Simulation summary

DFT (PBE) predicts that monoclinic Al₄GaInN₆ (Cm, No. 8) has a volume of 11.6 Å³/atom. In the lab, unstrained Al5Mo (P6322) shows a volume of 15.43 Å³/atom (diffraction). EAM (force field) gives hexagonal Al₅Mo (P6₃22, No. 182) (uniaxial [0001] strain of +1%) a volume of 17.1 Å³/atom. DFT (PBE) gives tetragonal IrRuCr₆N₂ (P4/mmm, No. 123) (+3% isotropic strain within the (001) plane) a volume of 11.5 Å³/atom. In the lab, unstrained La2CoO4 (Cmce) shows a volume of 13.50 Å³/atom (diffraction). PET-OMat-S (machine-learned potential) predicts that tetragonal La2CoO4 (I4/mmm) (-1% uniaxial strain along [100]) has a volume of 13.6 Å³/atom. PET-OMat-S (machine-learned potential) predicts that Ti2C (Fd-3m) (+3% biaxial strain in the (001) plane) has a volume of 13.6 Å³/atom. DFT (PBEsol) predicts that tetragonal HfZrSr₂O₆ (P4/mmm, No. 123) (under an applied pressure of 8 GPa) has a volume of 13.3 Å³/atom. DFT (PBE) predicts that rhombohedral GaInSb₂N₄ (R3m, No. 160) has a volume of 16.2 Å³/atom. PET-MAD-S 1.6 (machine-learned potential) gives Ge2ZrSnO6 (R3m) (at 9 GPa) a volume of 13.1 Å³/atom. PET-OMAD-S (machine-learned potential) predicts that tetragonal PbSi₃ (P4̄m2, No. 115) has a volume of 24.2 Å³/atom. In the lab, GeHfO4 (I41/a) shows a volume of 10.34 Å³/atom (diffraction). PET-MAD-S 1.6 (machine-learned potential) gives hexagonal GeHfO₄ (P6₃mc, No. 186) a volume of 25.1 Å³/atom. Experiment gives K (Im-3m) a volume of 71.77 Å³/atom (66 K, diffraction). DFT (r2SCAN) predicts that body-centered cubic potassium has a volume of 76.4 Å³/atom. MACE-MPA-0 (machine-learned potential) gives tetragonal MoZrSr₃O₇ (I4mm, No. 107) a volume of 14.9 Å³/atom. PBE+D3(BJ) predicts that trigonal PbGeCS (P3m1, No. 156) (-1.5% isotropic strain within the (0001) plane) has a volume of 19.6 Å³/atom. DFT (PBE) gives rhombohedral YSbTeSe (R3m, No. 160) a volume of 30.4 Å³/atom. PET-OMAD-S (machine-learned potential) gives WMoN2 (Imm2) (+0.8% biaxial strain in the (010) plane) a volume of 10.0 Å³/atom. In the lab, Mo5B2Si (I4/mcm) at ambient pressure shows a volume of 12.47 Å³/atom (diffraction). DFT (PBEsol) predicts that tetragonal Mo₅B₂Si (I4/mcm, No. 140) (under an applied pressure of 15 GPa) has a volume of 11.8 Å³/atom. When InTe (Fm-3m) is measured, the volume is 29.22 Å³/atom (diffraction). DFT (PBE) predicts that hexagonal InTe (indium monotelluride) (P6₃/mmc, No. 194) has a volume of 31.3 Å³/atom. SevenNet-l3i5 (machine-learned potential) predicts that tetragonal AlGa₃N₂As₂ (P4̄m2, No. 115) (remark: doubtful: it relaxed to a cell whose proportions differ from the given one's by over 8%) has a volume of 16.4 Å³/atom. Experiment gives Pb2Mg2Ba (P4/nmm) a volume of 30.27 Å³/atom (diffraction). PET-OMat-S (machine-learned potential) predicts that tetragonal Pb₂Mg₂Ba (P4/nmm, No. 129) has a volume of 31.4 Å³/atom. In experiments on Sb (R-3m), the volume is 29.99 Å³/atom (78 K, diffraction). r2SCAN+D4 gives A7 antimony a volume of 30.8 Å³/atom. MACE-MPA-0 (machine-learned potential) predicts that CoNiCu (P3m1) (-0.8% uniaxial strain along [11-20]) has a volume of 11.2 Å³/atom. DFT (PBE) predicts that monoclinic Nb₂TaN₃ (Cm, No. 8) (+1.5% isotropic strain within the (001) plane) has a volume of 11.2 Å³/atom. DFT (r2SCAN) predicts that orthorhombic Ga₂InAs₃ (Imm2, No. 44) (under an applied pressure of 0.5 GPa) has a volume of 24.4 Å³/atom. SevenNet-l3i5 (machine-learned potential) predicts that Cs2SnBr3I3 (R3m) has a volume of 44.2 Å³/atom.